Simulation summary

Experimentally, Ta (Im-3m) at ambient pressure has a volume of 18.06 Å³/atom (diffraction). With DFT (PBE), we obtain for body-centered cubic tantalum (at 12 GPa) a volume of 17.3 Å³ per atom.
With DFT (PBEsol), we obtain for titanium monosulfide (P63/mmc) a density of states within about 0.2 eV of the Fermi level of 0.564 states/eV per atom, a mean Fermi velocity of 2.811 10⁵ m/s, a shear modulus (Hill average) of 104.5 GPa, a Young's modulus (Hill average) of 255.7 GPa, an elastic constant C11 of 225.1 GPa and an elastic constant C12 of 98.13 GPa.
Experiment gives unstrained SiC (F-43m) a volume of 10.35 Å³/atom (diffraction). Calculations on beta-silicon carbide (-1% uniaxial strain along [001]) with DFT (PBEsol) yield a volume of 10.3 Å³ per atom.
With DFT (LDA), we obtain for antifluorite Mg2Sn (Fm-3m) (on the lattice of Mg2Pb) a density of states within about 0.2 eV of the Fermi level of 0.083 states/eV per atom.
Calculations on alpha-MoB2 (P6/mmm) with PET-MAD-S 1.6 (machine-learned potential) (remark: without LO-TO splitting) yield a top optical phonon of 843 cm⁻¹.
With PET-MAD-S 1.6 (machine-learned potential), we obtain for GaYScN3 (P3m1) an elastic constant C44 of 85.52 GPa, a Poisson's ratio (Hill average) of 0.305, a longitudinal speed of sound in a polycrystal of 7.178 km/s, a transverse speed of sound in a polycrystal of 3.801 km/s and an elastic Debye temperature of 556.9 K.
Calculations on zinc selenide (P63/mmc) with r2SCAN+D3(BJ) (remark: doubtful) yield a density of states within about 0.2 eV of the Fermi level of 0.034 states/eV per atom.
Calculations on TaMo2C2N (P-3m1) with SevenNet-l3i5 (machine-learned potential) yield a volume of 10.8 Å³ per atom.
Calculations on TaHfCN (P4/mmm) (on the lattice of TiTaCN) with DFT (PBEsol) (remark: without LO-TO splitting) yield a top optical phonon of 710 cm⁻¹.
In the lab, YRu3B2 (P6/mmm) shows a volume of 13.13 Å³/atom (diffraction). Calculations on YRu3B2 (P6/mmm) with DFT (PBEsol) yield a volume of 12.9 Å³ per atom.
With DFT (PBEsol), we obtain for Cd2TeS (P-4m2) a bulk modulus of 50 GPa.
With PET-OMAD-S (machine-learned potential), we obtain for AuGa2 (Fm-3m) (remark: without LO-TO splitting) a top optical phonon of 146 cm⁻¹.
Calculations on Al3PSb2 (I-4m2) with PET-OMAD-S (machine-learned potential) yield an elastic constant C44 of 40.22 GPa, a Poisson's ratio (Hill average) of 0.278, a Vickers hardness (empirical estimate) of 4.731 GPa, a longitudinal speed of sound in a polycrystal of 5.180 km/s, a transverse speed of sound in a polycrystal of 2.872 km/s and an elastic Debye temperature of 321.9 K.
With GW (G₀W₀@PBE), we obtain for SnSi5 (I-4m2) a calculated smallest direct gap of 0.807 eV.
Calculations on L11 CuPt (+2% biaxial strain in the (0001) plane) with MEAM (force field) yield an energy relative to the unstrained cell of 9.794 meV/atom and a mean in-plane stress, positive in tension of 5.365 GPa.
Experimentally, unstrained CuCaO2 (P4/mmm) has a band gap of 1.5 eV. Calculations on CuCaO2 (P4/mmm) (+2% biaxial strain in the (100) plane) with DFT (PBEsol) yield a calculated band gap of 0.00 eV.